DFT results

Crystal  Symmetry  System  Theory  Remark  Result  experiment
ordered Sn0.25Si0.75O2  #81  -  optB86b-vdW  doubtful  hole effective mass (harmonic mean over directions) 4.746 m0  -
Pb3S2Se  #139  under biaxial strain of +0.5% in the (001) plane  PET-OMat-S (machine-learned potential)  -  energy relative to the unstrained structure 0.559 meV atom⁻¹; half-trace of the in-plane stress tensor (compression negative) 0.631 GPa  -
C5Si3Ti2  #156  uniaxial ε_[1-100] = +2.4%, ε_⊥ = 0  DFT (LDA)  -  electron band mass 0.86 m0  -
Ge3Hf3N8  P-6  -  DFT (PBEsol)  -  electron band mass 0.32 m0  -
ordered AlP0.5Sb0.5  #166  -  DFT (LDA)  doubtful  average band velocity magnitude at E_F 9.875 10⁵ m/s  -
ordered Ga0.5Al0.5Sb  #156  -  GLLB-SC  -  electron band mass 0.06 m0  -
Al4Co2RhRu  #25  -  PET-OMat-S (machine-learned potential)  -  softest optical mode frequency at q = 0 (negative if unstable) 72.60 cm^-1  -
ordered In0.5Ga0.5P0.5Sb0.5  #160  -  DFT (r2SCAN)  doubtful: it includes the strain energy of another functional's geometry  formation enthalpy -0.2 eV atom⁻¹  -
Rb2PbO3  Cmcm  -  SevenNet-0 (machine-learned potential)  -  volume 21 Å³ per atom  Rb2PbO3 (Cmc21): volume 20.34 Å³/atom (diffraction)
BiScN2  C2/m  -  DFT (PBE)  -  hole effective mass (harmonic mean over directions) 0.393 m0  -
AsC2ClFe4  #187  -  DFT (PBEsol)  -  volume 11 Å³ per atom  -
BFe3NiSr  #191  -  DFT (PBE)  -  magnetization M 1.1 μB/atom  -